Computed values

compound; space group; functional; formation energy per atom [eV/atom]; experiment
rock-salt YbAs; -; AM05; -1.1; formation enthalpy = -61.8 kcal/mol (NaCl structure)
GdAs; Fm-3m; rVV10; -1.5; formation enthalpy = -74.4 kcal/mol (NaCl structure)
orthorhombic LuNi; Pnma; AM05; -0.5; formation enthalpy = -0.49 eV per atom (give or take 0.023, by high-temperature direct synthesis calorimetry)
monoclinic ErCl3; C2/m; PBE; -2.3; formation enthalpy = -959.2 kJ/mol, or -2.485 eV/atom (298 K)
Heusler Co2MnGe; -; OFR2; -0.3; formation enthalpy = -126.4 kJ/mol (powder, 298 K, high-temperature direct synthesis calorimetry)
rhombohedral BiFeO3; R3c; PBE0; -1.4; -
chalcopyrite LiInTe2; -; LDA; -0.6; -
orthorhombic BiPS4; Ibca; PBE; -0.3; -
alpha-Ce3Al; -; r2SCAN+D4; -0.2; formation enthalpy = -108 kJ/mol (powder, 300 K, direct isoperibol calorimetry)
B1 YN; -; MACE-MPA-0 (a learned potential that was trained on PBE), at its own relaxed structure and not DFT's; -1.7; formation enthalpy = -71.5 kcal/mol (fcc, 298 K)
A15 Mo3Ga; -; PET-OMATPES (a learned potential that was trained on r2SCAN), at its own relaxed structure and not DFT's; -0.2; formation enthalpy = -66.4 kJ/mol, or -0.172 eV/atom (powder, high-temperature direct synthesis calorimetry)
hexagonal Lu5In3; P63/mcm; PBE; -0.3; -